First-principles data

Mg4Te3Se (P-4m2) by HSE06 -> calculated E_g^dir 3.05 eV
Na2Ga2GeS6 (Fdd2) by HSE06 -> calculated E_g^dir 3.90 eV [measured: band gap 3.1 eV (orthorhombic)]
TmY15O24 (C2) by HSE06 (remark: 4f levels left out) -> calculated E_g^dir 5.68 eV, calculated energy gap including spin-orbit interaction 5.64 eV
cubic indium(III) phosphide (F-43m) by r2SCANh -> calculated E_g^dir 1.52 eV, calculated energy gap including spin-orbit interaction 1.49 eV, density ρ 4.73 g cm⁻³, decomposition energy (negative if stable) -306 meV per atom [measured: band gap 1.35 eV (cubic (-43m)), band gap 1.3 eV (300 K), density 4.8 g/cm³ (given as specific gravity)]
NaCd2InTe4 (I-42m) by HSE06 -> calculated E_g^dir 1.76 eV
CaRh2O4 (Pnma) by r2SCANh -> calculated E_g^dir 2.29 eV, density ρ 6.85 g cm⁻³
MgMo2O4 (Fd-3m) by r2SCANh -> calculated E_g^dir 2.49 eV, calculated energy gap including spin-orbit interaction 2.48 eV, density ρ 5.70 g cm⁻³, decomposition energy (negative if stable) 119 meV per atom
Cd5SeS4 (P21) by HSE06 -> calculated E_g^dir 2.08 eV
KCuZrS3 (Cmcm) by HSE06 -> calculated E_g^dir 1.50 eV [measured: band gap 1.4 eV (powder, diffuse reflectance)]
Rb2PdCl3F (Amm2) by HSE06 -> calculated E_g^dir 3.21 eV
Zn2VN3 (Cmc21) by r²SCAN -> calculated E_g^dir 1.63 eV [measured: Zn2VN3 (alloy, P63mc): band gap 2.15 eV (film, optical transmittance edge)]
BaAs2O6 (P-31m) by HSE06 -> calculated E_g^dir 5.76 eV
CsPrTa2O7 (P4/mmm) by HSE06 (remark: 4f levels left out) -> calculated E_g^dir 4.01 eV
MgScAlO4 (Imma) by HSE06 -> calculated E_g^dir 6.02 eV, density ρ 3.56 g cm⁻³, decomposition energy (negative if stable) 71 meV per atom
PZT 50/50 (P4mm) by HSE06 -> calculated E_g^dir 3.94 eV
Li5NbO5 (C2/m) by HSE06 -> calculated E_g^dir 4.77 eV, calculated energy gap including spin-orbit interaction 4.63 eV